[r2SCAN] Cr4 Ni15 Zn1 [P4/mmm]: mean Cr Bader volume = 9.7 Å^3, mean Ni Bader volume = 11.4 Å^3, mean Zn Bader volume = 10.4 Å^3
[r2SCAN with spin–orbit coupling] Ge7 Si9 [P1]: r²SCAN energy gap with spin-orbit interaction = 0.69 eV
[r2SCAN] Ga6 Pd1 Pt2 [P3̄m1]: R at λ = 450 nm = 39 %, R at λ = 550 nm = 71 %, R at λ = 633 nm = 82 %, R at λ = 650 nm = 83 %
[r2SCAN] Co1 Ga4 [Im3̄m]: E_form = -0.08 eV/atom
[r2SCAN] In2 Ni6 Sc3 [Im3̄m]: nearest-neighbour Ni–In distance = 2.54 Å, nearest-neighbour Sc–Ni distance = 2.60 Å
[r2SCAN] NaC2O2 [P21/c]: energy separation ΔE to the next valence band = 0.21 eV
[r2SCAN+rVV10] Br3 H1 Sr1 [Pna2₁]: E_form = -1.53 eV/atom
[r2SCAN] La3S5 [P63/mcm]: electronic density of states at the Fermi level N(EF) = 0.062 per eV per atom
[r2SCAN] Au12 Mg1 Pd3 [P4/mmm]: interband ε2 at 0.5 eV = 44, interband ε2 at 0.75 eV = 22, interband ε2 at 1 eV = 17, interband ε2 at 1.25 eV = 16, interband ε2 at 1.5 eV = 13, interband ε2 at 2 eV = 10
[r2SCAN] Ca2 Ga1 Sn1 [Amm2]: principal EFG component Vzz at the Ga site = -2.61 ×10²¹ V/m², ηQ(Ga) = 0.11, magnitude of e²qQ/h at the Ga site = 10.8 MHz, highest ν_NQR(Ga) = 5.41 MHz, principal EFG component Vzz at the Sn site = -6.46 ×10²¹ V/m², ηQ(Sn) = 0.97
[r2SCAN] C1 N2 Ta6 [P3̄1m]: principal EFG component Vzz at the Ta site = -19.4 ×10²¹ V/m², ηQ(Ta) = 0.21, magnitude of e²qQ/h at the Ta site = 1484 MHz, highest ν_NQR(Ta) = 316 MHz, principal EFG component Vzz at the C site = -0.03 ×10²¹ V/m², principal EFG component Vzz at the N site = -0.09 ×10²¹ V/m²
[r2SCAN+rVV10] C₇H₁₁Cl₃O [P1̄]: mh at 10° to the (001) plane normal = 21 m_e
[r2SCAN+U] orthorhombic KMnF₃ [Pnma]: magnitude of e²qQ/h at the Mn site = 1.37 MHz, highest ν_NQR(Mn) = 0.375 MHz
[r2SCAN] Np2 Pu1 S6 [Immm]: magnetisation μ0M = 0.57 T
[HSE06] Br7 K1 Sr3 [C2/m]: calculated band gap Eg = 5.06 eV
[r2SCAN+U] Fr1 Mn1 Mo2 O8 [C2/m]: energy above the convex hull = 3 meV atom⁻¹, crystal density = 4.19 g/cm³, E_form (SOC) = -2.037 eV/atom
[r2SCAN] Ge3 In1 La2 Ni4 [P4̄m2]: spectral width of the hyperbolic regime = 0.00 eV, average interband dielectric loss factor ε″ over the 800–2500 nm band = 27
[r2SCAN+rVV10] Cl2 Gd1 I1 [C2/m]: average volume per atom = 35.2 Å³ per atom
[r2SCAN] C1 Mg1 Sc2 [R3̄m]: magnitude of e²qQ/h at the Mg site = 6.08 MHz, highest ν_NQR(Mg) = 1.82 MHz, principal EFG component Vzz at the C site = 0.58 ×10²¹ V/m², ηQ(C) = 0.00
[r2SCAN+rVV10] C₆H₈GdNO₉S [P1̄]: average volume per atom = 10.6 Å³ per atom; vs experimental value: volume 11.00 Å³/atom (293 K, diffraction)
[r2SCAN+U shifted to the HSE06 gap] barbosalite (Fe₃(PO₄)₂(OH)₂): refractive index along the b axis at 589 nm = 1.49, n (E ∥ a, λ = 589 nm) = 1.56, refractive index at 589 nm normal to the ab plane = 1.92; vs experimental value: refractive index 1.81 (barbosalite, at 589 nm, mean index, natural mineral, minor Mn)
[r2SCAN] LaPt2Zn5 [Immm]: interband ε2 at 0.5 eV = 84, interband ε2 at 0.75 eV = 63, interband ε2 at 1 eV = 50, interband ε2 at 1.25 eV = 37, interband ε2 at 1.5 eV = 30, interband ε2 at 2 eV = 15
[r2SCAN] La2 Rh2 Zn3 [C2/m]: E_form = -0.63 eV/atom
[r2SCAN] Zr2TiCu [P4/mmm]: principal EFG component Vzz at the Zr site = -2.23 ×10²¹ V/m², ηQ(Zr) = 0.00, magnitude of e²qQ/h at the Zr site = 9.51 MHz, highest ν_NQR(Zr) = 2.85 MHz, principal EFG component Vzz at the Ti site = -0.51 ×10²¹ V/m², ηQ(Ti) = 0.00